Simulation summary

formula & space group & case & theory & remark & result & lab value \\
\hline
Al$_4$Se$_3$Te$_2$ & C2/m & - & r2SCAN+rVV10 & - & magnetization M 0.00 μB per atom & - \\
Ba$_3$CF$_7$O$_3$Sc & Pnma & spin-unpolarized & HSE06+D3 & - & calculated minimum direct energy gap 7.21 eV; calculated density 4.77 g/cc & - \\
rocksalt scandium monosulfide & Fm$\bar{3}$m & - & PBEsol & - & mean atomic volume 17.0 Å^3/atom & volume 17.23 Å³/atom (diffraction) \\
O$_6$ScTa$_2$ & P321 & - & r²SCAN & - & calculated density 8.05 g/cc; decomposition energy (negative if stable) 101 meV/atom; E$_{coh}$ per atom 7.29 eV/atom; density of states at the Fermi level 0.33 per eV per atom & - \\
Br$_2$Dy$_2$Ge & P$\bar{3}$m1 & - & r2SCAN+rVV10 & 4f moments left out & magnetization M 0.00 μB per atom & - \\
TaRu2Be & Fm-3m & - & r²SCAN & - & calculated density 12.04 g/cc; decomposition energy (negative if stable) 60 meV/atom; E$_{coh}$ per atom 6.48 eV/atom; density of states at the Fermi level 0.77 per eV per atom & - \\
Ge$_2$NiY$_3$Zn$_3$ & P$\bar{6}$2m & (11$\bar{2}$1) surface, spin-unpolarized & r²SCAN & - & surface energy σ 1.29 J/m² & - \\
GaS (gallium(II) sulfide) & R3m & - & G0W0 with spin-orbit coupling & - & calculated electronic band gap 2.55 eV & GaS (3-layer polytype, R3m): band gap 2.53 eV (nanostructure, optical) \\